Calculated properties

Within DFT-r2SCAN, CrTa<sub>5</sub> [C2/m] (+1% uniaxial strain along [001]) is found to have a density of states within about 0.2 eV of the Fermi level of 1.139 states/eV per atom, an energy relative to the unstrained cell of 0.913 meV/atom and a uniaxial stress, positive in tension of 1.732 GPa. Within DFT-r2SCAN, ScNi4Sb [F-43m] (remark: doubtful: the average over energy may be far from the value at the Fermi level itself, and can even change the other way) is found to have a density of states within about 0.2 eV of the Fermi level of 0.945 states/eV per atom. Within DFT-PBEsol, A15 SnV<sub>3</sub> [Pm-3n] (+1% biaxial strain in the (001) plane, other dimensions held) is found to have a density of states within about 0.2 eV of the Fermi level of 1.591 states/eV per atom, an energy relative to the unstrained cell of 3.188 meV/atom and a mean in-plane stress, positive in tension of 3.523 GPa. Within DFT (LDA), L12 Mn<sub>3</sub>Ge [Pm-3m] (+2.4% uniaxial strain along [001]) is found to have a density of states within about 0.2 eV of the Fermi level of 1.394 states/eV per atom, a mean Fermi velocity of 1.387 10⁵ m/s, a spin polarisation near the Fermi level of -34.65 % and a largest spin moment on one atom of 2.312 μB. Measurements on unstrained Mn3Ge (Pm-3m) find an ordered moment of 0.87 μB (powder, for Mn, saturation magnetisation per Mn). Within HSEsol+SOC, AlHfS [P4/nmm] is found to have a density of states within about 0.2 eV of the Fermi level of 0.197 states/eV per atom. Within r2SCAN+D3(BJ)-ATM, YTiN2 [R-3m] is found to have a density of states within about 0.2 eV of the Fermi level of 0.319 states/eV per atom and a mean Fermi velocity of 5.889 10⁵ m/s. Ni<sub>2</sub>LaMgP<sub>2</sub> [P-3m1] was studied in DFT-PBEsol, where its density of states within about 0.2 eV of the Fermi level equals 0.478 states/eV per atom. Within optB86b-vdW, orthorhombic PtSi (+1.5% biaxial strain in the (100) plane) is found to have a density of states within about 0.2 eV of the Fermi level of 0.243 states/eV per atom. Within WC, ZrTiC [P-62m] is found to have a density of states within about 0.2 eV of the Fermi level of 0.674 states/eV per atom. Mo<sub>2</sub>V<sub>3</sub> [R-3m] (at 12 GPa) was studied in DFT-HSE06, where its density of states within about 0.2 eV of the Fermi level equals 0.530 states/eV per atom. Ni<sub>3</sub>Ta [P6<sub>3</sub>/mmc] was studied in DFT-PBEsol, where its density of states within about 0.2 eV of the Fermi level equals 0.510 states/eV per atom. GaAgSr [Imm2] was studied in DFT-HSE06, where its density of states within about 0.2 eV of the Fermi level equals 0.396 states/eV per atom. Within rVV10, Ge2SSe2Te [P3m1] is found to have a density of states within about 0.2 eV of the Fermi level of 0.455 states/eV per atom. Within DFT (LDA), Ag2AuSbTe4 [I-42m] is found to have a density of states within about 0.2 eV of the Fermi level of 0.365 states/eV per atom. Within DFT-r2SCAN, MoZr<sub>3</sub> [Immm] is found to have a density of states within about 0.2 eV of the Fermi level of 0.969 states/eV per atom and a mean Fermi velocity of 3.796 10⁵ m/s. PtV<sub>2</sub> [Fmmm] (on the lattice of V2Ni) was studied in MS1, where its density of states within about 0.2 eV of the Fermi level equals 0.874 states/eV per atom and its mean Fermi velocity equals 3.823 10⁵ m/s.